[PBE] X1-Lu2SiO5, -2.25% biaxial strain in the (001) plane: longest Si bond length in the first coordination shell = 1.676 Å, εzz (z normal to the (001) plane) = 3.079 %
[MACE-MPA-0+D3(BJ) (machine-learned potential)] monoclinic SnSiO4 (space group #4), +1% biaxial strain in the (001) plane: volume = 18.0 Å³ per atom
[vdW-DF2] β-AlGaO3, -3% biaxial strain in the (001) plane, other dimensions held: electron effective mass = 0.35 m0
[PBEsol] rhombohedral ZnCs4PAs (space group #160): volume = 42.4 Å³ per atom
[WC] monoclinic Ge2SSe (space group #9): theoretical energy band gap = 0.82 eV; vs measured: Ge2SSe (alloy, Pnma): band gap = 1.28 eV (optical absorption)
[MACE-MPA-0 (machine-learned potential)] cubic Ti2SrPbO6 (space group #225): volume = 12.4 Å³ per atom
[PET-OMat-S (machine-learned potential)] cubic Ru3Ta (space group #221): volume = 14.8 Å³ per atom
[PET-MAD-S 1.6 (machine-learned potential)] orthorhombic TaMoN2 (space group #58): bulk modulus B0 = 278 GPa
[PBE] hexagonal Co2Cu (space group #187): theoretical energy band gap = 0.00 eV
[MACE-MPA-0+D3(BJ) (machine-learned potential)] brucite MgH2O2 (space group P-3m1), +2.25% shear strain between [0001] and [1-100]: strain energy Es = 0.404 meV/atom, shear stress τ = 0.694 GPa
[PET-OMat-S (machine-learned potential)] monoclinic NbTaO5 (space group #12), +1% uniaxial strain along [010]: strain energy Es = 2.752 meV/atom, longitudinal stress in uniaxial tension (+) or compression (−) = 6.147 GPa
[PBEsol] monoclinic Al2Zr4SbP (space group #6), -1.5% biaxial strain in the (001) plane: unit-cell edge length a = 5.353 Å, b = 3.827 Å, cell parameter along the c axis = 7.369 Å, density ρ = 6.288 g/cm³, ⟨dNN⟩ = 2.646 Å, distance from phosphorus to the closest atom in its first coordination shell = 2.478 Å
[PBE+D3(BJ)] Ge2CO2 (space group I-4m2), +0.5% biaxial strain in the (001) plane (remark: without LO-TO splitting): highest Γ-point phonon frequency = 767 cm^-1
[PBEsol] cubic GeC7 (space group #215), -1% biaxial strain in the (001) plane: volume = 7.0 Å³ per atom
[PBEsol] hexagonal GaAuO2 (space group #194) (remark: doubtful): density of states within about 0.2 eV of the Fermi energy = 0.038 states/eV per atom
[MACE-MPA-0 (machine-learned potential)] monoclinic TiZrHfN3 (space group #15): heat of formation = -1.75 eV/atom
[r2SCAN+D3(BJ)-ATM] tetragonal In2SbP (space group #115): elastic tensor component C44 = 33.47 GPa, Poisson's ratio from the Hill-averaged bulk and shear moduli = 0.293, empirically estimated Vickers hardness = 4.061 GPa, longitudinal sound speed in the polycrystalline material = 4.155 km s⁻¹, polycrystalline shear wave velocity = 2.249 km s⁻¹, elastic-constant Debye temperature TD = 240.9 K
[PBE] monoclinic Al3CuCo2Ru2 (space group #10), -1.5% biaxial strain in the (001) plane: volume = 12.4 Å³ per atom
[PBE] rhombohedral In2Sc3N5 (space group #166): direction-averaged hole mass mh (harmonic mean) = 0.417 m0
[LDA] orthorhombic AlGaCu (space group #47): density of states within about 0.2 eV of the Fermi energy = 0.332 states/eV per atom, average Fermi velocity = 10.32 10⁵ m/s
[GW (G₀W₀@PBEsol)] rhombohedral SnBaTe2 (space group #166): theoretical energy band gap = 1.77 eV
[PBE+D3(BJ)] trigonal NbMoS2Se2 (space group #156): heat of formation = -0.92 eV/atom
[PBE] rhombohedral GeSi4C5 (space group #160): electron effective mass = 0.33 m0
[PBE] tetragonal Ti2ZrHfO8 (space group #119): volume = 12.4 Å³ per atom